1. Sr₆Si₂NH in R-3: r²SCAN V/N 27 Å³/atom
2. indium borate (InBO₃) in Pnnm: r²SCAN V/N 11 Å³/atom; vs experiment: InBO3 (R-3c): volume = 10.36 Å³/atom (296 K, diffraction)